Cu2O (Pn-3m) by HSE06 => computed E_gap 2.06 eV; vs experiment: band gap 2.1 eV (298 K)
BiCdO3 (R3), temperature: 300 by HSE06 => lattice thermal conductivity along the most conductive direction at 300 K from the Boltzmann transport equation with HSE06 2.58 W m-1 K-1, isotopically pure mean κL at 300 K (HSE06, BTE) 2.34 W m-1 K-1, 4-phonon scattering normalised by total scattering for heat-transporting modes at 300 K (phonon Boltzmann equation, HSE06 hybrid DFT) 9.0 %, phonon MFP at 50% of cumulative κL at 300 K from the HSE06 Boltzmann transport equation 30.1 nm, κ_lat (a axis, 300 K, HSE06 BTE) 2.58 W m-1 K-1, κph,b (300 K, HSE06 BTE) 2.58 W m-1 K-1
As1 Cd1 P1 (C2) by r2SCAN+rVV10 => a-axis lattice thermal conductivity at 300 K (r2SCAN, phonon BTE) 5.38 W m-1 K-1, b-axis lattice thermal conductivity at 300 K from the Boltzmann transport equation with r2SCAN 3.34 W m-1 K-1, κL along c at 300 K (r2SCAN-BTE) 3.81 W m-1 K-1, Λ at κ_cum/κL = 0.5 (r2SCAN phonon BTE, 300 K) 71.4 nm, average lattice thermal conductivity κL at 300 K without isotope scattering (Boltzmann transport equation, r2SCAN) 4.05 W m-1 K-1, proportion of heat-carrying phonon scattering due to four-phonon interactions in an r2SCAN BTE calculation at 300 K 9.0 %
In1 O4 Ru1 (P2_1/c) by r²SCAN => shear elastic modulus 82 GPa, Young's modulus (Y) 218 GPa
Ba2 Mg6 Si3 (P-62m) by r²SCAN => ΔHf -0.27 eV/atom
KAlTi3O8 (Cm), (20-1) surface by r²SCAN => γ_surf 0.63 J m-2
coloradoite (mercury(II) telluride) by HSE06+D3 => V/N 33.5 Å³/atom; vs experiment: volume 33.70 Å³/atom (diffraction)
F7 Pt1 Y1 (P2_1) by r2SCAN0 (remark: without LO-TO splitting) => highest Γ-point phonon frequency 690 1/cm
Au1 Bi1 Tl3 (P4_2/mnm) by r²SCAN => net spin moment 0.00 Bohr magnetons per atom
Ge1 Hf2 (I4/mcm) by the Boltzmann equation for a metal (on r2SCAN's electron-phonon coupling, with PBEsol's spin-orbit correction) => electron mean free path at 300 K 9.3 nm, electron-phonon resistivity ρe-ph at T = 300 K 24.00 μΩ cm, 300 K resistivity of 8-nm-wide square nanowires from r2SCAN, corrected for spin-orbit interaction where applicable 21.1 μΩ cm, r2SCAN Drude scattering time τ of electrons at 300 K, including any SOC correction 14.6 fs, ratio of worst-direction to best-direction resistivity in r2SCAN, after any SOC correction 2.57, ρph(300 K) along the best-conducting direction (r2SCAN, SOC-corrected where applicable) 14.22 μΩ cm; vs experiment: resistivity 40 μΩ cm (polycrystal, 293 K, four-probe)
Al1 Fe1 Sc1 (Amm2) by r²SCAN => B0 103 GPa
In3SbSe6 (C2/m), (001) surface by r2SCAN+rVV10 => VBM depth below vacuum 5.48 eV